Computed values

- Cu₂AuSn (Fm-3m): optB86b-vdW (remark: doubtful: it includes the strain energy of another functional's geometry) E_f 0.00 eV atom⁻¹
- TiMn2 (P63/mmc): LAK (remark: doubtful: it includes the strain energy of another functional's geometry) E_f 0.41 eV atom⁻¹ [experiment: formation enthalpy -87 kJ/mol, or -0.3 eV per atom (give or take 0.023, at 298 K, by drop calorimetry)]
- Cr₃Fe₃Sn₂ (Amm2): SevenNet-l3i5 (machine-learned potential) bulk modulus K 170 GPa
- ordered Si₀.₅Ge₀.₅O₂ (P2₁/c), (001) in-plane biaxial strain of +0.75%: PBE mean atomic volume 9.0 Å3/atom
- Be₁₂V (I4/mmm): SevenNet-0 (machine-learned potential) E_f -0.11 eV atom⁻¹
- La₃Pb (Pm-3m): PBEsol E_f -0.42 eV atom⁻¹
- beta-CuCl, uniaxial [1-100] strain of +1.6%, laterally clamped: PBE electron effective mass 0.22 m₀ [experiment: unstrained CuCl (F-43m): electron mass 0.5 m_e (quoted handbook value)]
- Mg2Zn3O5 (Cm), +1.5% shear strain between [010] and [001]: PBEsol+D3(BJ) theoretical minimum direct band gap 1.623 eV [experiment: Zn0.6Mg0.4O (alloy, wurtzite, P63mc): optical gap 4.35 eV (film, 298 K, direct-gap plot, excitonic edge, barrier layer, optical transmittance)]
- ordered CuInS₁.₅Se₀.₅ (C2), uniaxial [010] strain of +1%, laterally clamped: PBEsol avg. NN distance rNN 2.353 Å, shortest In nearest-neighbour distance 2.500 Å, maximum first-shell bond length around indium 2.597 Å
- PbSnSTe (Pmmn), uniaxial strain ∥ [001]: +2.4%: PBE (remark: without LO-TO splitting) ω_max(Γ) 162 cm⁻¹
- MoSSe (P-6m2), (0001) in-plane biaxial strain of +1%: HSE06@PBE theoretical minimum direct band gap 1.346 eV
- KScTi₂O₆ (Amm2), under an applied pressure of 10 GPa: r2SCAN electron effective mass 1.43 m₀